Simulation summary

CuPt-type InGaP2 (-1% biaxial strain parallel to (0001)) was studied in DFT (PBE), where its strain perpendicular to the (0001) plane equals 0.494 %.
Within DFT (PBEsol), Sr2TaSnO6 (space group P4/mmm) (at 2.5 GPa) is found to have a density of states within about 0.2 eV of the Fermi energy of 0.185 states/eV per atom.
CuCdSn2O4 (space group Amm2) was studied in DFT (PBE) (remark: doubtful), where its magnetization M equals 0.12 μ_B/atom.
Within SevenNet-0+D3(BJ) (machine-learned potential), InGa3As4 (space group Cm) (Cm configuration, 46% heteroatomic pairs) is found to have a cell volume per atom of 24.2 Å^3/atom.
Within DFT (PBE), SnGeSi2O8 (space group Pmmm) is found to have a theoretical Eg (direct) of 2.166 eV.
Ti4Nb4Si5Ge3 (space group Pm) was studied in revTPSS, where its density of states within about 0.4 eV of the Fermi energy equals 0.534 states/eV per atom.
Au2PdIn (space group P3m1) was studied in SevenNet-l3i5 (machine-learned potential), where its incompressibility equals 95 GPa.
Experimentally, SiC (P63mc) has a density of 3.19 g/cm³ (4-layer polytype, ceramic, sintered, mixed 4H/6H, powder with 0.22 wt% O) and a = 3.073, c = 10.05 Å (4H). 4H-SiC (space group P63mc) (initialized in form 2 of P63mc) was studied in rev-vdW-DF2, where its calculated density equals 3.187 g cm⁻³, its average nearest-neighbor distance equals 1.891 Å, its unit-cell edge length a equals 3.089 Å, its lattice parameter c equals 10.12 Å and its minimum nearest-neighbour distance for Si equals 1.890 Å.
TiIrPd2Si4 (space group Pm) (-2% biaxial strain parallel to (001)) was studied in DFT (PBE), where its theoretical band gap equals 0.00 eV.
Zn4Te3S (space group P-43m) was studied in DFT (PBEsol) (remark: without LO-TO splitting), where its highest phonon wavenumber at q = 0 (without LO–TO splitting) equals 261 cm-1.
LaScAl2O6 (space group R32) was studied in AM05, where its conduction-band effective mass equals 2.12 m_e.
When Rb2PtI6 (Fm-3m) is measured, the optical gap is 1.33 eV (powder). Within HSE06@PBE, Rb2PtI6 (space group Fm-3m) is found to have a theoretical Eg (direct) of 1.146 eV.
HfZr3O8 (space group P1) was studied in DFT (r2SCAN), where its formation enthalpy equals -3.83 eV atom⁻¹.
A 2D form of ZrS2 was studied in MACE-MPA-0 (machine-learned potential), where its in-plane ⟨Y2D⟩ equals 71.06 N/m.
CoNiSi4 (space group C2/m) (-3.6% uniaxial strain along [100], other dimensions held) was studied in PET-OMat-S (machine-learned potential), where its total energy per atom referenced to zero strain equals 13.68 meV per atom and its uniaxial stress (+ tensile, − compressive) equals -10.13 GPa.
Within DFT (LDA), WSiC2 (space group P3m1) (remark: doubtful: it includes the strain energy of another functional's geometry) is found to have a formation enthalpy of 0.23 eV atom⁻¹.
Within DFT (r2SCAN), Ca3GeS (space group Pnma) is found to have a mh* (harmonic average over directions) of 0.864 m_e and a ΔE relative to Imma of -64.88 meV per atom.
Sn4C3Ge (space group P3m1) was studied in rev-vdW-DF2, where its formation enthalpy equals 0.75 eV atom⁻¹.
Within HSEsol, HfPtSe4 (space group P2/m) is found to have a theoretical Eg (direct) of 1.206 eV.
MgCd2HgS4 (space group Amm2) was studied in DFT (PBE), where its calculated density equals 4.702 g cm⁻³, its average nearest-neighbor distance equals 2.524 Å, its unit-cell edge length a equals 4.172 Å, its lattice constant b equals 8.315 Å, its lattice parameter c equals 11.77 Å and its S-site bond length averaged over the 4 nearest neighbours equals 2.551 Å.
Measurements on C (Fd-3m) at ambient pressure find a volume of 5.67 Å³/atom (diffraction). diamond (C) (at 12 GPa) was studied in Tersoff (force field), where its cell volume per atom equals 5.5 Å^3/atom.
Within PET-OMAD-S (machine-learned potential), Mg3ZnS4 (space group R-3m) (at 6 GPa) is found to have a cell volume per atom of 15.9 Å^3/atom.
When CsCl (Pm-3m) is measured, the static permittivity is 7.2. rock-salt CsCl was studied in DFT (PBEsol), where its static k value equals 6.0.
Experimentally, Ti (P63/mmc) has a volume of 17.64 Å³/atom (diffraction). omega-phase Ti was studied in DFT (PBE), where its cell volume per atom equals 17.1 Å^3/atom.
RbMgLaMoO6 (space group F-43m) was studied in DFT (PBE) (remark: doubtful), where its mh* (harmonic average over directions) equals 1.607 m_e.
InGa2AlO6 (space group Cm) (+1% [001] uniaxial strain) was studied in MACE-MPA-0 (machine-learned potential), where its cell volume per atom equals 11.5 Å^3/atom.
Within PBE+D3(BJ), ReSSe (space group R3m) is found to have a density of states within about 0.2 eV of the Fermi energy of 0.682 states/eV per atom and a mean Fermi velocity ⟨vF⟩ of 3.567 10⁵ m/s.
As measured, MgO (Fm-3m) has a formation enthalpy of -601.23 kJ/mol (298 K, combustion calorimetry). Within SevenNet-l3i5 (machine-learned potential), MgO is found to have a formation enthalpy of -2.70 eV atom⁻¹.
In4NAs3 (space group R3m) (+1.2% biaxial strain parallel to (10-10)) was studied in DFT (PBE), where its density of states within about 0.2 eV of the Fermi energy equals 0.104 states/eV per atom.
Sr2ZrTiO6 (space group P4/mmm) was studied in mBJ, where its theoretical Eg (direct) equals 3.469 eV.
In3GaAl3P7 (space group R3m) was studied in GFN1-xTB (tight binding) (remark: without LO-TO splitting), where its highest phonon wavenumber at q = 0 (without LO–TO splitting) equals 397 cm-1.
AgCuNiSn (space group R3m) (at 10 GPa) was studied in DFT (r2SCAN), where its density of states within about 0.2 eV of the Fermi energy equals 0.372 states/eV per atom.